DFT results

At the PET-OMAD-S (machine-learned potential) level, tetragonal ordered ZnS0.5Te0.5 (P-4m2, #115) (-1.5% equibiaxial strain in (110)) shows a mean atomic volume of 23 Å³/atom.
According to r²SCAN, orthorhombic Hf1 S8 Ti2 V1 (Pmmm, #47) (remark: doubtful: the average over energy may be far from the value at the Fermi level itself, and can even change the other way) has a near-Fermi-level density of states (DOS, window half-width ≈ 0.4 eV) of 0.285 states/eV per atom and a near-E_F spin polarization of 68.38 %.
At the PBE+SOC level, Hg3Zn (Pm-3m) shows a computed electronic band gap of 0.0 eV.
According to SCAN, monoclinic Ge1 O8 Si2 Zr1 (P2/m, #10) (remark: doubtful: it includes the strain energy of another functional's geometry) has a formation enthalpy of -2.7 eV atom⁻¹.
According to HSE06@PBE, BaGeO3 (R32) has a computed electronic band gap of 2.1 eV.
At the GGA-PBEsol level, orthorhombic CdCl2 (cadmium chloride) (Pnnm, #58) (constrained to the CaCl2 lattice) shows a ⟨d_NN⟩ of 2.674 Å and a ⟨d_NN⟩ (Cd site, 6-fold coordination) of 2.703 Å.
According to DFT-LDA, orthorhombic Mo2 Re1 S8 Ta1 (Pmm2, #25) (under biaxial strain of +2% in the (010) plane, other dimensions fixed) has a computed electronic band gap of 0.4 eV.
At the GGA-PBE level, α-calcium shows a mean atomic volume of 42 Å³/atom. In experiments on Ca (Fm-3m), the volume is 43.93 Å³/atom (298 K, diffraction).
According to rev-vdW-DF2, monoclinic O2 Sn1 Zn1 (P2_1/m, #11) has a ⟨d_NN⟩ (Zn site, 4-fold coordination) of 2.042 Å.
At the GGA-PBEsol level, zinc-blende InSb (F-43m) shows a Hill shear modulus of 21.33 GPa, a modulus of elasticity (Hill average) of 55.10 GPa, an elastic modulus C11 of 62.91 GPa, an elastic modulus C12 of 34.59 GPa, an elastic modulus C44 of 28.07 GPa and a Poisson's ratio (Hill) of 0.291. In experiments on it, the shear modulus is 22.1 GPa (isotropic average of measured elastic constants), the Young's modulus is 61.9 GPa (zincblende, isotropic polycrystal average), the C11 is 64.72 GPa (single crystal, 300 K), the C12 is 37.88 GPa (sphalerite, single crystal, extrapolated to 0 K), the C44 is 30.19 GPa (zincblende, single crystal, 298 K, adiabatic) and the Poisson's ratio is 0.298 (isotropic average of measured elastic constants).
At the bond-order (force field) level, trigonal ordered CdSe0.75Te0.25 (P3m1, #156) shows a mean atomic volume of 29 Å³/atom.
According to GFN1-xTB (tight binding), orthorhombic Hf1 S8 Ti2 Zr1 (Cmm2, #35) (+1% equibiaxial strain in (001)) has a strain energy per atom of 1.645 meV per atom and a mean in-plane stress σ_∥ (positive = tensile) of 1.287 GPa.